DFT results

crystal  symmetry  system  observed  theory  remark  top zone-centre optical mode [cm-1]
Sc₄CoPt₃  Pmm2, no. 25  -  -  MACE-MPA-0 (machine-learned potential)  doubtful: it relaxed to a cell whose proportions differ from the given one's by over 8%; without LO-TO splitting  224
LiCa₅Ag₅Sn  Imm2, no. 44  -  -  MACE-MPA-0 (machine-learned potential)  without LO-TO splitting  239
TaFe₄Au  F-43m, no. 216  -  -  MACE-MPA-0 (machine-learned potential)  without LO-TO splitting  227
hcp Rh  P63/mmc  -  -  GGA-PBEsol  without LO-TO splitting  253
Cr₂AuN  Pmmn, no. 59  -  -  GGA-PBEsol  not the ground state; doubtful; without LO-TO splitting  625
FePdP  P4/nmm, no. 129  -  -  PET-OMat-S (machine-learned potential)  without LO-TO splitting  418
RaCaScBiO₆  F-43m, no. 216  -  -  GGA-PBEsol  without LO-TO splitting  731
W2TiSe6  P-6m2  -  -  rVV10  without LO-TO splitting  315
IrGe  P6₃/mmc, no. 194  -  -  PET-OMAD-S (machine-learned potential)  without LO-TO splitting  227
Ga₂SeS  R3m, no. 160  biaxially strained by +1% in the (0001) plane  unstrained GaSe0.5S0.5 (alloy, layered hexagonal, P63/mmc): highest zone-centre phonon = 340 cm⁻¹ (Raman spectroscopy)  r²SCAN+D3(BJ)  without LO-TO splitting  336
Hf2SiGe  Pmmm  -  -  PET-OMAD-S (machine-learned potential)  without LO-TO splitting  320
Co₃CuNi₄  Cm, no. 8  -  -  EAM (force field)  without LO-TO splitting  317
MnTl₁₂  Im-3, no. 204  -  -  SevenNet-l3i5 (machine-learned potential)  without LO-TO splitting  56
Co₃IrNi₂  P2/m, no. 10  -  -  PET-OMat-S (machine-learned potential)  without LO-TO splitting  272
ScBiTe  P4/nmm, no. 129  -  -  HISS  without LO-TO splitting  206
Mn₆SSe₄Te  P3m1, no. 156  -  -  MACE-MPA-0 (machine-learned potential)  without LO-TO splitting  261
ZrNiCuSi₂  I-4m2, no. 119  -  -  SevenNet-0 (machine-learned potential)  without LO-TO splitting  510
CdAl₂B₆  P6/mmm, no. 191  -  -  GGA-PBEsol  without LO-TO splitting  919
TaPd₆Zn  P4/mmm, no. 123  -  -  GGA-PBEsol  without LO-TO splitting  222
Ti4Fe  I4/m  -  -  EAM (force field)  without LO-TO splitting  301
TaNb₂VO₁₀  Cm, no. 8  -  -  PET-OMAD-S+D3(BJ) (machine-learned potential)  without LO-TO splitting  956
La₂LuNi₉  R-3m, no. 166  -  -  SevenNet-0 (machine-learned potential)  without LO-TO splitting  290
CaZn2Ga  R-3m  -  -  HSE  without LO-TO splitting  205
HfRh₅  Cmmm, no. 65  -  -  MACE-MPA-0 (machine-learned potential)  without LO-TO splitting  187
Mg₂N  R-3m, no. 166  -  -  rVV10  without LO-TO splitting  470
Mn₂AlIn  P4/mmm, no. 123  -  -  SevenNet-0 (machine-learned potential)  without LO-TO splitting  257
Fe₄ZnGa₃  R-3m, no. 166  -  -  PET-OMat-S (machine-learned potential)  without LO-TO splitting  268
HfZr2Pd4Ge2Si2  Immm  -  -  PET-OMat-S (machine-learned potential)  without LO-TO splitting  359
TaRu2  P6422  -  -  GGA-PBEsol  without LO-TO splitting  222
RnF₃  P2₁/c, no. 14  -  -  rVV10  without LO-TO splitting  504
Ta₅Mo  P-3m1, no. 164  -  -  MACE-MPA-0 (machine-learned potential)  without LO-TO splitting  173
C₄HClN₂S₂  P2₁/c, no. 14  pressurized to 0.5 GPa  -  HSE06+D3(BJ)  without LO-TO splitting  3200